DFT results

Q: What does HSE06 give for orthorhombic Mg₂AlSbN₄ in Pmn2₁ (+0.75% [001] uniaxial strain)?
A: The mean electron mass is 0.25 m_e.

Q: What does r²SCAN give for Ta2Si in I4/mcm (+1.6% uniaxial strain along [100], other dimensions held)?
A: The density of states within about 0.2 eV of the Fermi level is 0.501 states/eV per atom, the energy relative to the unstrained cell is 4.457 meV/atom and the uniaxial stress, positive in tension is 5.548 GPa.

Q: What does PET-OMat-S (machine-learned potential) give for triclinic Ga₅NPAs₃ in P1 (P1 ordered phase, 45% dissimilar pairs)?
A: The bulk modulus is 72 GPa.

Q: What does HSE06 give for tetragonal Zr₂WSi₂ (zirconium tungsten silicide) in P4/mbm?
A: The energy of formation is -0.83 eV/atom.

Q: What does AM05 give for rhombohedral Sc₂InGaO₆ (scandium indium gallium oxide) in R3 (+1.5% [112̄0] uniaxial strain)?
A: The theoretical band gap is 3.18 eV.

Q: What does LDA give for tetragonal Ni₇Al intermetallic in I4/mmm (remark: doubtful: it includes the strain energy of another functional's geometry)?
A: The energy of formation is -0.23 eV/atom.

Q: What does HSE06 give for rhombohedral HgCd₃Se₂Te₂ in R3m (biaxial ε∥ = -1%, (101̄0) plane)?
A: The volume is 31.8 Å³/atom.

Task: estimate the GGA-PBEsol result for ZnAl2GeN4 in I-42m.
Answer: elastic constant C33 270.2 GPa, elastic constant C44 157.7 GPa, Poisson's ratio (Hill average) 0.264, longitudinal speed of sound in a polycrystal 8.445 km/s, transverse speed of sound in a polycrystal 4.785 km/s and elastic Debye temperature 715.0 K

Task: estimate the optB88-vdW result for InSb in Pmna (remark: doubtful: it includes the strain energy of another functional's geometry).
Answer: energy of formation 0.09 eV/atom
In the lab, InSb (F-43m) shows a formation enthalpy of -30.5 kJ/mol.

Task: estimate the GGA-PBEsol result for tetragonal TaMoCo₄Al₂ intermetallic in P4/mmm.
Answer: net moment 0.55 μB/atom

Q: What does GGA-PBEsol give for tetragonal MnC₄N₆ in P4₂/mnm (remark: not the ground state)?
A: The shear modulus (Hill average) is 8.49 GPa, the Young's modulus (Hill average) is 23.32 GPa, the elastic constant C11 is 21.13 GPa, the elastic constant C12 is 19.17 GPa, the elastic constant C13 is 37.54 GPa and the elastic constant C33 is 163.9 GPa.

Task: estimate the HSE06+D3 result for triclinic C₁₀H₁₂N₂O₈Se₂ in P1̄ (fixed C₁₀H₁₂N₂O₈S₂ cell).
Answer: mean distance to the nearest neighbour 1.221 Å and mean distance from the Se site to its 3 nearest neighbours 1.612 Å

Task: estimate the r²SCAN result for orthorhombic YTaO₄ (yttrium tantalum oxide) in Cmc2₁ (remark: doubtful).
Answer: mean electron mass 1.59 m_e

Q: What does BEEF-vdW give for tetragonal Zn₂ScPd₃ intermetallic in P4/mmm?
A: The theoretical band gap is 0.00 eV.

Task: estimate the PET-OMat-S (machine-learned potential) result for monoclinic Au₂MnF₆ (gold manganese fluoride) in C2/m.
Answer: volume 16.3 Å³/atom

Task: estimate the GGA-PBEsol result for trigonal Mn₂Ru₃Zn intermetallic in P3̄m1.
Answer: energy of formation 0.05 eV/atom

Q: What does HSE06 give for monoclinic Sr₂FeNbO₆ (strontium iron niobium oxide) in C2/m (+1.2% [010] uniaxial strain) (remark: not the ground state)?
A: The net moment is 0.50 μB/atom.

Task: estimate the HSE06 result for tetragonal In₄MnPd₅ intermetallic in P4/mmm (fixed Mg₄MnPd₅ cell).
Answer: spin polarisation near the Fermi level -11.65 % and largest spin moment on one atom 4.401 μB

Task: estimate the PBEsol+D3(BJ) result for triclinic C₄H₁₂F₄O₂Se₂Sn₂ in P1̄ (-2.4% [100] uniaxial strain) (remark: doubtful: the cell may not be fully relaxed).
Answer: hole mass (harmonic mean over directions) 2.696 m_e

Q: What does PET-MAD-S 1.6 (machine-learned potential) give for tetragonal HfZrNb₂Ga₂ intermetallic in P4/nmm?
A: The highest zone-centre vibration of the computed cell is 237.8 cm⁻¹ and the energy relative to the P4/mmm order is -0.401 meV/atom.

Q: What does WC give for Cr5Al in C2/m?
A: The density of states within about 0.2 eV of the Fermi level is 0.690 states/eV per atom.

Task: estimate the GGA-PBEsol result for trigonal Rb₂NaFeH₆ (rubidium sodium iron hydride) in P3̄m1.
Answer: density of states within about 0.2 eV of the Fermi level 0.693 states/eV per atom and spin polarisation near the Fermi level -100 %

Q: What does GGA-PBEsol give for ScRuC2 in P4/nmm (remark: without LO-TO splitting)?
A: The top optical phonon is 1217 cm-1.

Q: What does GGA-PBEsol give for L12 MnPt₃ in Pm3̄m (parallel spin configuration)?
A: The volume is 14.5 Å³/atom.
As measured, MnPt3 (Pm-3m) has a volume of 14.80 Å³/atom (diffraction).